First-principles data

formula & symmetry & case & functional & remark & result & experiment \\
\hline
BaSnO2 & P21/c & - & PBEsol & - & lowest ω_opt(Γ) (< 0 if imaginary) 48.17 1/cm; average high-frequency dielectric constant 5.814 & - \\
SnSi3C4 & P-43m & neutral Si-on-C antisite defect, supercell size: 32 atoms, reference: pure elements & PBE+D3(BJ) & - & E_f 2.9 eV & - \\
Mo3InTe3 & P63/m & - & AM05 & - & calculated energy separation between the highest filled and lowest empty states 0.000 eV & - \\
(001)-oriented theta-Al2O3 surface & - & 22.0-Å-thick slab & PBE & - & E_vac − E_VBM 6.5 eV & - \\
(11-20)-oriented TaWC surface & P3m1 & 6.1-Å-thick slab & PBE & - & E_vac − E_F 3.6 eV & - \\
Mg2CdZn3O6 & Pmmm & - & PBEsol & - & cell volume per atom 10 Å^3/atom & - \\
GeSi11 & P3m1 & Al incorporated on the Ge sublattice, 1 of 4 replaced & LDA & - & substitution energy 0.7 eV & - \\
hexagonal perovskite RbNiCl3 & - & - & MACE-MPA-0+D3(BJ) (machine-learned potential) & not the ground state & cell volume per atom 25 Å^3/atom & volume = 24.74 Å³/atom (diffraction) \\
(0001)-oriented FeCo2 surface & P-3m1 & 6.2-Å-thick slab & PBE & - & γ_surf 2.2 J/m² & - \\
In2AlNAs2 & Imm2 & neutral N vacancy, 30-atom cell, from the pure elements & LDA & doubtful: it includes the strain energy of another functional's geometry & E_f 0.7 eV & - \\
β-Li3N & P63/mmc & neutral H interstitial, 24-atom host supercell & SCAN & doubtful & calculated maximum bandgap in the neighbourhood of the Fermi energy 1.116 eV & undoped Li3N (P6/mmm): band gap = 2.2 eV (300 K) \\
TiCrN2 & P4/mmm & - & LDA & doubtful: it includes the strain energy of another functional's geometry & formation energy per atom -1.4 eV/atom & - \\